Compound	Space group	Case	measured	Theory	Remark	Result
bcc Fe	Im-3m	+1.5% uniaxial strain along [110]	-	PBEsol	doubtful	energy relative to the unstrained structure 1.704 meV atom⁻¹
WZrS2Se2	P3m1	-	-	rev-vdW-DF2	-	average volume per atom 21.4 Å3/atom
TiSi3O8	C2/m	-	-	LDA	-	conduction-band effective mass 2.32 mₑ
orthorhombic Cd2HgTe3	Imm2	-	-	Stillinger-Weber (force field)	-	average volume per atom 33.9 Å3/atom
cubic zirconium silicate	F-43m	-	ZrSiO4 (phase not stated): band gap 6.5 eV (approximate)	LDA	-	calculated energy band gap 4.84 eV
orthorhombic Ti3TaAl8	Imm2	+2% biaxial strain in the (010) plane, other dimensions held	-	PET-OMat-S (machine-learned potential)	-	energy relative to the unstrained structure 9.632 meV atom⁻¹; average in-plane stress (tensile positive) 4.644 GPa
tetragonal KH2N	P42/ncm	-	KH2N (P21/m): highest zone-centre phonon 3253 cm⁻¹ (powder, 295 K, ATR FT-IR)	PBE+D3(BJ)	without LO-TO splitting	highest-frequency Γ mode without LO–TO splitting 3347 cm-1
CdZnSSe	P3m1	-	Cd0.5Zn0.5S0.5Se0.5 (wurtzite, P63mc): band gap 2.43 eV (film, 300 K, optical transmission)	PBEsol	-	calculated direct band gap 1.177 eV
trigonal ZrMoN2	P-3m1	at 2.5 GPa	-	LDA	doubtful	D(E) averaged from about 0.2 eV below to about 0.2 eV above E_F 0.309 states/eV per atom
NbP	I41md	-0.5% biaxial strain in the (001) plane	-	PBEsol	-	frequency of the lowest Γ-point optical mode (negative values denote imaginary frequencies) 185.8 cm-1
monoclinic AlB4N3As2	Cm	-	-	GFN1-xTB (tight binding)	doubtful: it relaxed to a cell whose proportions differ from the given one's by over 8%	average volume per atom 12.2 Å3/atom
VHfS2Se2	-	two-dimensional crystal, +1% biaxial strain in its plane	-	LDA	-	D(E) averaged from about 0.2 eV below to about 0.2 eV above E_F 0.595 states/eV per atom; spin polarisation of the electronic states near the Fermi level 83.26 %; maximum local spin moment 1.032 μ_B
orthorhombic PbSnOBr2	Immm	-	-	SevenNet-0 (machine-learned potential)	-	average volume per atom 27.5 Å3/atom
15R-silicon carbide	R3m	-	formation enthalpy -65.6 kJ/mol (15R, 298 K)	PBEsol	-	formation energy from the elements -0.28 eV per atom
tetragonal GaBAs2	P-4m2	-	-	HSE06	-	calculated energy band gap 1.11 eV
monoclinic titanium orthosilicate	C2	-	-	LAK	-	calculated energy band gap 4.53 eV
orthorhombic ordered Si0.5Ge0.5	Imm2	-2.25% biaxial strain in the (100) plane	-	PBE	-	frequency of the lowest Γ-point optical mode (negative values denote imaginary frequencies) 97.76 cm-1
cubic ordered InSb0.25As0.75	P-43m	-	-	r2SCAN	-	G_H 25.75 GPa; Young's modulus E in the Hill approximation 66.46 GPa; elastic stiffness coefficient c11 75.71 GPa; elastic stiffness coefficient c12 41.37 GPa; elastic stiffness coefficient c44 33.79 GPa; Poisson's ratio from the Hill-averaged bulk and shear moduli 0.290
In2GaYN4	Pm	-	-	MACE-MPA-0 (machine-learned potential)	-	G_H 37.33 GPa; Young's modulus E in the Hill approximation 100.3 GPa; Poisson's ratio from the Hill-averaged bulk and shear moduli 0.344; longitudinal wave velocity of the polycrystalline aggregate 5.132 km/s; transverse sound velocity v_t of the polycrystalline aggregate 2.503 km/s; elastic Debye temperature θ_D 335.9 K
tetragonal ordered Li2HfSi0.5Ge0.5O5	P-4m2	-	-	MACE-MPA-0 (machine-learned potential)	without LO-TO splitting	highest-frequency Γ mode without LO–TO splitting 899 cm-1
monoclinic Ni2Cu3	C2/m	-1.2% biaxial strain in the (001) plane	-	PBE	-	largest Cu–ligand distance in the first coordination shell 2.574 Å; lattice strain perpendicular to the (001) planes 1.319 %
trigonal Cd2BiPTe6	P31m	-	-	PBE	-	formation energy from the elements -0.04 eV per atom
rhombohedral SnCdSeTe	R3m	on the lattice of SnZnSeTe	-	PBEsol	-	mean NN distance 2.840 Å; mean distance d_avg of the 6 nearest atoms from the Cd site 2.849 Å
tetragonal Ti2HgN2	P4mm	-	-	PBE	-	formation energy from the elements -0.85 eV per atom